Computed values

NaMnO2 (P-1) by r2SCAN meta-GGA => largest on-site spin moment 3.655 Bohr magnetons; vs measured: ordered moment 2.92 μB (for Mn, neutron powder diffraction)
Ag6AsPS6 (R3), at 1 GPa by r2SCAN meta-GGA => CBM effective mass 0.47 m0
In<sub>3</sub>GaBAs<sub>5</sub> (R3m, rhombohedral) by PET-OMat-S (machine-learned potential) => ΔH<sub>f</sub> 0.00 eV atom⁻¹
V<sub>3</sub>Pb (Cmcm, orthorhombic) by r²SCAN+rVV10 => density of electronic states g(E) within roughly 0.2 eV on either side of the Fermi level 0.737 states/eV per atom
SnSi<sub>3</sub> (P-4m2, tetragonal) by GFN1-xTB (tight binding) => atomic volume 24.3 Å3/atom
Na<sub>2</sub>LaSbTe<sub>3</sub>S (Pm, monoclinic) by HSE06 hybrid DFT (remark: doubtful) => CBM effective mass 0.26 m0
MgCdHg2Se4 (P3m1), -3% biaxial strain in the (0001) plane by SOGGA => atomic volume 27.0 Å3/atom
N (P42/mnm) by r2SCAN meta-GGA => theoretical lowest direct bandgap 7.482 eV; vs measured: N2 (Pa-3): optical gap 8.5 eV (film, 6 K, VUV absorption)
CuGeSiP<sub>3</sub> (Cm, monoclinic), Cm ordered phase, 57% dissimilar pairs by r2SCAN meta-GGA => D<sub>calc</sub> 3.853 g cm⁻³, average distance from each atom to its closest neighbor 2.244 Å, cell parameter a 6.501 Å, cell length b 11.21 Å, unit-cell edge length c 6.459 Å, ∠(a, c) of the conventional cell 109.6 deg
Ge<sub>6</sub>H<sub>12</sub>N<sub>3</sub>OP (R3m, rhombohedral) by r²SCAN+rVV10 => CBM effective mass 0.91 m0
columbium carbide (F-43m, cubic) by HSE06 hybrid DFT => atomic volume 13.9 Å3/atom; vs measured: NbC (Fm-3m): volume 11.16 Å³/atom (diffraction)
Ru2Cu7Al3 (I-4m2), +3% biaxial strain in the (001) plane, other dimensions held by r2SCAN meta-GGA => total magnetic moment per atom 0.10 μB/atom
Ta4AuC2As (P-6m2), +1.6% biaxial strain in the (0001) plane, other dimensions held by optB86b-vdW => density of electronic states g(E) within roughly 0.2 eV on either side of the Fermi level 0.338 states/eV per atom
C<sub>14</sub>H<sub>26</sub>PdO<sub>6</sub> (P-1, triclinic) by HISS => theoretical energy gap 4.61 eV
Pt2In (P63/mmc), on the lattice of Ni2In by OFR2 => theoretical energy gap 0.00 eV
BaSn<sub>2</sub>Te<sub>3</sub> (P-3m1, trigonal), P3m1 ordered phase, 33% dissimilar pairs by vdW-DF3-opt1 => CBM effective mass 0.23 m0